Calculated properties

formula; space group; system; functional; remark; result; experiment
V-Mo compound V₃Mo₅; P4/mmm, #123; -1.5% biaxial strain in the (001) plane; r2SCAN; -; "a-axis lattice constant 3.037 angstrom; cell length c 12.45 angstrom; crystal density 9.145 g/cm3; average nearest-neighbour interatomic distance 2.645 angstrom; shortest center-to-vertex distance in the V coordination polyhedron 2.638 angstrom; d_max from V to its first coordination shell 2.653 angstrom"; -
NaAcSbH; P6̄m2, #187; -; rVV10; -; conduction-band effective mass 0.26 mₑ; -
Li3CoO4; Cmmm; -; r2SCAN; not the ground state; "crystal density 3.757 g/cm3; average nearest-neighbour interatomic distance 1.896 angstrom; a-axis lattice constant 5.710 angstrom; b-axis lattice constant 7.856 angstrom; cell length c 2.833 angstrom; average distance from the Co site to its 6 nearest neighbors 1.860 angstrom"; -
KNaYScSe₄; P2/m, #10; -; PBEsol; -; bulk elastic modulus 42 GPa; -
ordered SnS₀.₂₅Se₀.₇₅; R3̄m, #166; -3.6% uniaxial strain along [1-100]; r2SCAN; -; mean ε_trans 1.178 %; -
Ca-Ru-Cu compound CaRuCu₂; R3m, #160; -; HISS; -; calculated bandgap energy 0.0 eV; -
Ba₄AsBrCl₄; Cm, #8; -; DD-r²SCANH; -; calculated bandgap energy 3.3 eV; -
Ba₂In₂O₅ (barium indate); C2/m, #12; -; LDA (VWN); -; calculated bandgap energy 1.7 eV; Ba2In2O5 (Ima2): optical gap = 2.94 eV (at an unstated temperature, by diffuse reflectance spectroscopy, on a polycrystal)
molybdenum lead antimonide Mo₂Pb₃Sb; Fmm2, #42; on the lattice of Mo2Sn3Sb; PBEsol; -; density of states within about 0.2 eV of the Fermi energy 0.546 states/eV per atom; -
Zr-Mo-Au compound Zr₂MoAu; Fm3̄m, #225; -; PBEsol; -; "elastic modulus C44 67.96 GPa; Drude plasma energy ħω_p averaged over directions 4.935 eV; bulk resistivity × MFP, directional mean 9.627 10⁻¹⁶ Ω m²; Poisson's ratio (Hill) 0.354; polycrystalline longitudinal sound velocity 4.677 km s⁻¹; aggregate shear-wave velocity VS 2.224 km s⁻¹"; -
Ga2AlPSb2; I-4m2; -; PBEsol; -; cell volume per atom 21 Å3/atom; -
Ti₃S₄Te₂; P3m1, #156; -; r²SCAN+D3(BJ); -; lowest optical phonon frequency at Γ (imaginary shown as negative) 23.42 cm-1; -
ordered Al₃Mo₀.₅W₀.₅Co₂; I4/mmm, #139; -; HSE06; -; total magnetic moment per atom 0.2 μ_B/atom; -
SrV2O6; C2/m; +1.6% biaxial strain in the (010) plane; r²SCAN+D3(BJ); -; "ΔE vs. the undeformed cell 2.381 meV per atom; avg. in-plane stress (+ = tension) 1.700 GPa"; -
La₃Sb₂Te; P3̄m1, #164; -; PET-OMat-S (machine-learned potential); -; heat of formation -1.4 eV per atom; -
ordered Sc₀.₂₅In₀.₂₅Al₀.₅N; P4̄m2, #115; -; mTASK; -; calculated direct gap Eg,dir 3.241 eV; -
ordered Sc₀.₂In₀.₆Ga₀.₂N; R3m, #160; -2.25% biaxial strain in the (0001) plane; HSE06; -; strain perpendicular to the (0001) plane 1.413 %; -
Mo-Ru compound MoRu₅; P6̄2m, #189; -; PBEsol; -; cell volume per atom 14 Å3/atom; -
vanadium molybdenum sulfide VMoS₄; Pm, #6; -; rVV10; without LO-TO splitting; highest phonon wavenumber at q = 0 (without LO–TO splitting) 390 cm-1; -
zinc gallium nitride Zn₃GaN₄; P4̄3m, #215; -; HSE06; -; heat of formation 0.5 eV per atom; -
tungsten molybdenum titanium carbide WMoTiC₃; P6̄, #174; -; HSE06; -; lowest optical phonon frequency at Γ (imaginary shown as negative) 157.0 cm-1; -
Cs2NaRhCl6; P-3m1; -; PBEsol; -; "elastic modulus C13 0.61 GPa; elastic modulus C33 18.72 GPa; elastic modulus C44 3.77 GPa; Poisson's ratio (Hill) 0.212; polycrystalline longitudinal sound velocity 2.247 km s⁻¹; aggregate shear-wave velocity VS 1.359 km s⁻¹"; -
Ba-Au-Zn compound BaAuZn₃; I4mm, #107; -; optB86b-vdW; -; density of states within about 0.2 eV of the Fermi energy 0.587 states/eV per atom; -
silver titanium arsenide AgTi₂As₃; P4̄m2, #115; -; PBEsol; -; cell volume per atom 17 Å3/atom; -